K2Ag2TiS4 [C222] was studied in r²SCAN+rVV10, where its average volume per atom equals 24.6 A^3/atom.

Within r²SCAN+rVV10, InTi4Te8 [R3m] is found to have an average volume per atom of 28.6 A^3/atom.

Y2ScHf3N6 [C2/m] was studied in r2SCAN, where its average volume per atom equals 12.4 A^3/atom.

Within r²SCAN+rVV10, Na2PbInBr5 [Cmc2_1, #36] is found to have an average volume per atom of 32.6 A^3/atom.

Within r²SCAN+U, Na4CaFe4(PO4)6 [C2, #5] is found to have an average volume per atom of 11.5 A^3/atom.

Within r2SCAN, ordered SrPd2Sb1.5P0.5 [P-4m2, #115] is found to have an average volume per atom of 22.3 A^3/atom.

Ti6Co7 [R-3m, #166] was studied in r2SCAN, where its average volume per atom equals 13.1 A^3/atom.

Within r2SCAN, Pd6Ag2Sn [C2/m] is found to have an average volume per atom of 16.0 A^3/atom.

Within r2SCAN, LiTlTiF6 [P312, #149] is found to have an average volume per atom of 15.8 A^3/atom.

Within r2SCAN, Na2Cr3Te2Se4 [C2/m, #12] is found to have an average volume per atom of 23.6 A^3/atom.

KVHBP2O9 [P-1, #2] was studied in r²SCAN+U, where its average volume per atom equals 11.5 A^3/atom. Experimentally, it has a volume of 11.39 Å³/atom (295 K, diffraction).

tungsten digermanide [Pnma, #62] was studied in r2SCAN, where its average volume per atom equals 15.7 A^3/atom.

Within r2SCAN, La3Ag3Ga2 [Cmcm, #63] is found to have an average volume per atom of 25.2 A^3/atom.

Within r²SCAN+rVV10, TlIn2PaBr8 [P2/m, #10] is found to have an average volume per atom of 39.1 A^3/atom.

Within r²SCAN+rVV10, Ba5Al2Se8 [Cmce] is found to have an average volume per atom of 29.9 A^3/atom.

Within r2SCAN, Rh3Sb [I4/mmm, #139] is found to have an average volume per atom of 15.2 A^3/atom.

Within r2SCAN, 6R-CaSi2 [R-3m] is found to have an average volume per atom of 21.9 A^3/atom. Measurements on CaSi2 (P-3m1) find a volume of 22.25 Å³/atom (diffraction).

Within r2SCAN, Sm6TcO12 [R-3, #148] is found to have an average volume per atom of 14.4 A^3/atom.

BiNiTaO6 [P4_2nm, #102] was studied in r²SCAN+U, where its average volume per atom equals 12.0 A^3/atom.

Within r2SCAN, MgAl2TiO6 [R3, #146] is found to have an average volume per atom of 9.3 A^3/atom.

CsNa2Li4B7O14 [P-1] was studied in r2SCAN, where its average volume per atom equals 10.9 A^3/atom. Experiment gives it a volume of 10.89 Å³/atom (296 K, diffraction).

Rb2UO2Se2 [C2/m] was studied in r²SCAN+rVV10, where its average volume per atom equals 26.3 A^3/atom.

Within r2SCAN, YRh2Ga [P4/mmm, #123] is found to have an average volume per atom of 16.4 A^3/atom.

Within r²SCAN+rVV10, BaCaCdCl6 [P-31c] is found to have an average volume per atom of 30.1 A^3/atom.

Within r²SCAN+rVV10, Tl2BaThI8 [P2/m, #10] is found to have an average volume per atom of 49.0 A^3/atom.

NaBaLaCl6 [P-31c] was studied in r²SCAN+rVV10, where its average volume per atom equals 32.1 A^3/atom.

NbCoB [Pnma, #62] was studied in r2SCAN, where its average volume per atom equals 10.8 A^3/atom.

Within r²SCAN+rVV10, Y5SbTe5 [C2/m, #12] is found to have an average volume per atom of 31.3 A^3/atom.

Within r2SCAN, MgPdPt [Pm, #6] is found to have an average volume per atom of 15.3 A^3/atom.

Within r²SCAN+U, CoRu2O6 [Cmmm, #65] is found to have an average volume per atom of 10.4 A^3/atom.

Within r2SCAN, AgGa2Al6 [C2/c, #15] is found to have an average volume per atom of 17.6 A^3/atom.

NiPt3Al4 [R3, #146] was studied in r2SCAN, where its average volume per atom equals 14.0 A^3/atom.